- InGaN₂ [P3m1], under 0.5 GPa pressure: PET-OMat-S (machine-learned potential) volume 13.9 Å³/atom
- SnAuLu [P6₃mc], under 1.5 GPa pressure: MACE-MPA-0 (machine-learned potential) volume 22.6 Å³/atom; vs experiment: SnAuLu (F-43m) at ambient pressure: volume 23.58 Å³/atom (diffraction)